Crystal; Space group; System; Theory; Remark; Result; measured
trigonal Mg3Mn3Se4Te2; P3m1; (0001) biaxial strain, ε = +2%; PBEsol; not the ground state; "maximum local spin moment 4.378 μ_B; E(ε) − E(0) 4.626 meV per atom; average in-plane normal stress (+ tensile, − compressive) 1.343 GPa"; -
monoclinic nickel thiogallate; C2/m; -4.5% [010] uniaxial strain; rVV10+SOC; -; "maximum local spin moment 1.122 μ_B; maximum absolute local orbital moment 0.092 μ_B"; -
rhombohedral InFeB2O6; R-3; +2% [11-20] uniaxial strain; PBEsol+U; not the ground state; maximum local spin moment 4.200 μ_B; -
orthorhombic Fe2Zn2OTe3; C222; -; r²SCAN; doubtful: it relaxed to a cell whose proportions differ from the given one's by over 8%; maximum local spin moment 3.248 μ_B; -
tetragonal AgNi2AlO4; I-42m; +2.4% (110) biaxial strain, out-of-plane dimension fixed; PBEsol+U; -; maximum local spin moment 1.644 μ_B; -
rhombohedral FeScF6; R-3; in the FeAuF6 lattice; r²SCAN; -; maximum local spin moment 4.202 μ_B; -
Al3VO4Cl4; Fmm2; on the lattice of Sc3VO4Cl4; r²SCAN+D3(BJ)-ATM; -; maximum local spin moment 1.683 μ_B; -
wolframite nickel tungsten oxide; -; (010) biaxial strain, ε = +1.5%; r²SCAN+SOC; not the ground state; "maximum local spin moment 1.685 μ_B; maximum absolute local orbital moment 0.091 μ_B"; NiWO4 (P2/c): ordered moment 2.25 μB (for Ni, by neutron diffraction, on a single crystal)
monoclinic Cr2Se3S; Cm; -; TASK; -; maximum local spin moment 2.873 μ_B; -
trigonal Pb2MnI6; P-31m; -; r²SCAN; -; maximum local spin moment 4.481 μ_B; -
monoclinic BaFeSO; P21/m; -; vdW-DF-C09; -; maximum local spin moment 3.133 μ_B; -
orthorhombic copper metagermanate; -; -1% [010] uniaxial strain; r²SCAN+D3(BJ); not the ground state; "maximum local spin moment 0.713 μ_B; E(ε) − E(0) 1.189 meV per atom; axial stress under uniaxial loading (tensile positive) -3.241 GPa"; -
rhombohedral MnSnF6; R-3; -; LDA; not the ground state; maximum local spin moment 4.829 μ_B; -
trigonal NaScMnCl6; P312; -; revPBE0; -; maximum local spin moment 4.652 μ_B; -
rhombohedral ZnCrF6; R-3; +2.4% [0001] uniaxial strain; mBJ; -; maximum local spin moment 1.602 μ_B; -
cubic manganese hexafluorozirconate; Fm-3m; (001) biaxial strain, ε = +0.5%; r²SCAN; -; "maximum local spin moment 4.440 μ_B; E(ε) − E(0) 0.518 meV per atom; average in-plane normal stress (+ tensile, − compressive) 0.936 GPa"; -
rhombohedral sodium manganese trichloride; R-3; +3% (11-20) biaxial strain, out-of-plane dimension fixed; PBEsol; -; "maximum local spin moment 4.467 μ_B; E(ε) − E(0) 7.762 meV per atom; average in-plane normal stress (+ tensile, − compressive) 1.690 GPa"; -
EuCuSF; P4/nmm; -; PBEsol; -; maximum local spin moment 6.712 μ_B; -
NaMoTl2F6; Fm-3m; -; EV93; -; maximum local spin moment 2.607 μ_B; -
CoNbO3; R-3; -; HSE06; not the ground state; maximum local spin moment 2.435 μ_B; -
trigonal BaCo2F6; P-31m; -; PBEsol; -; maximum local spin moment 2.627 μ_B; -
tetragonal Rb2MnI4; I4/mmm; -; r²SCAN; -; maximum local spin moment 4.577 μ_B; -
rhombohedral NaRuF6; R-3; (0001) biaxial strain, ε = -1%; r²SCAN+rVV10; -; maximum local spin moment 2.188 μ_B; -
rhombohedral FeRhF6; R-3; -; LDA; -; maximum local spin moment 3.902 μ_B; -